Calculated properties

Ag₂GeSSe₂ in Cmc2₁ | DFT-HSE06 | calculated E_g^dir: 1.30 eV | calculated band gap with SOC: 1.05 eV
DyO₆RuSr₂ in C2/m | DFT-HSE06 (remark: 4f levels left out) | calculated E_g^dir: 2.53 eV
AlCuSe₄Zn₂ in I4̄2m | DFT-HSE06 | calculated E_g^dir: 2.19 eV | calculated band gap with SOC: 2.13 eV | D_calc: 4.95 g/cm3 | formation energy ΔE_cp relative to the most competing phases: 1 meV atom⁻¹
BaMgO₂ in Pnma | DFT-HSE06 | calculated E_g^dir: 4.43 eV
Al₈Ca₃Mg₉O₄₈Si₁₂ in C2 | DFT-HSE06 | calculated E_g^dir: 7.08 eV
CsHgTe₃Y in Cmcm | DFT-HSE06 | calculated E_g^dir: 1.74 eV | calculated band gap with SOC: 1.49 eV
Cd₂Cl₅Rb in Cmcm | DFT-HSE06 | calculated E_g^dir: 5.04 eV
Pb3Zn3V2TeO14 in P321 | DFT-HSE06 | calculated E_g^dir: 4.78 eV
C5H3NI2 in Fmm2 | DFT-HSE06 | calculated E_g^dir: 4.39 eV | calculated band gap with SOC: 3.84 eV
BaLaCuS3 in Pnma | DFT-HSE06 | calculated E_g^dir: 1.90 eV | calculated band gap with SOC: 1.89 eV
BiSbTe3 in R3m | HSE06+D3 | calculated E_g^dir: 0.42 eV | calculated band gap with SOC: 0.00 eV | D_calc: 7.55 g/cm3 | formation energy ΔE_cp relative to the most competing phases: 2 meV atom⁻¹
Ag₂CdGeSe₄ in I4̄ | DFT-HSE06 | calculated E_g^dir: 1.16 eV | calculated band gap with SOC: 1.08 eV
SrEr2O4 in Pnma | DFT-HSE06 (remark: 4f levels left out) | calculated E_g^dir: 5.34 eV | calculated band gap with SOC: 5.32 eV
Cr2TeO6 in P42/mnm | DFT-HSE06 | calculated E_g^dir: 3.46 eV
Cs2PtSe2 in Immm | r²SCAN+rVV10 | calculated E_g^dir: 1.76 eV
Nd3BiO6 in R-3 | DFT-HSE06 (remark: 4f levels left out) | calculated E_g^dir: 3.86 eV
lanthanum borogermanate (LaGeBO₅) in P3₁ | DFT-HSE06 | calculated E_g^dir: 6.09 eV | calculated band gap with SOC: 6.07 eV
GaAl3N4 in Pm | HSE06+D3 | calculated E_g^dir: 5.15 eV | calculated band gap with SOC: 5.15 eV | D_calc: 4.13 g/cm3 | formation energy ΔE_cp relative to the most competing phases: 5 meV atom⁻¹ [experimental value: Al0.75Ga0.25N (alloy, wurtzite, P63mc): band gap = 5.25 eV (film, 300 K, deep-UV photoluminescence); GaAl3N4 (alloy, P63mc): band gap = 5.2 eV (film, doped, 295 K, photoluminescence)]
BaHfN₂ in P4/nmm | DFT-HSE06 | calculated E_g^dir: 2.32 eV [experimental value: smallest direct gap = 2.18 eV (298 K, diffuse reflectance)]
AsMnSe₃ in C2/m | DFT-HSE06 | calculated E_g^dir: 1.74 eV | calculated band gap with SOC: 1.54 eV
As₂MgO₆ in P3̄1m, ISPIN = 1 | r²SCAN+U | calculated E_g^dir: 4.19 eV
epsilon-InSe in P-6m2 | DFT-HSE06 | calculated E_g^dir: 1.15 eV [experimental value: band gap = 1.31 eV (4 K, near-band-edge photoluminescence peak)]
orthorhombic O₅TiY₂ in Pnma | DFT-HSE06 | calculated E_g^dir: 5.33 eV | calculated band gap with SOC: 5.20 eV
barium bismuth tantalate (BaBi₂Ta₂O₉) in I4/mmm | DFT-HSE06 | calculated E_g^dir: 3.89 eV | calculated band gap with SOC: 3.06 eV